First-principles data

Task: estimate the DFT-PBEsol result for KLiTaNbO6 (space group C2).
Answer: theoretical band gap 3.80 eV

Q: What does HSE06@PBE give for the (010) surface of monoclinic ZrO2 (space group P21/c) (5.2 Å film)?
A: The theoretical band gap is 3.67 eV.
In experiments on bulk ZrO2 (P21/c), the band gap is 5.5 eV.

Task: estimate the WC result for the CsCl-type RhIn(110) surface (space group Pm-3m) (13.5 Å film).
Answer: theoretical band gap 0.00 eV

Q: What does DFT-PBE give for CaSiGe (space group P3m1)?
A: The theoretical band gap is 0.00 eV.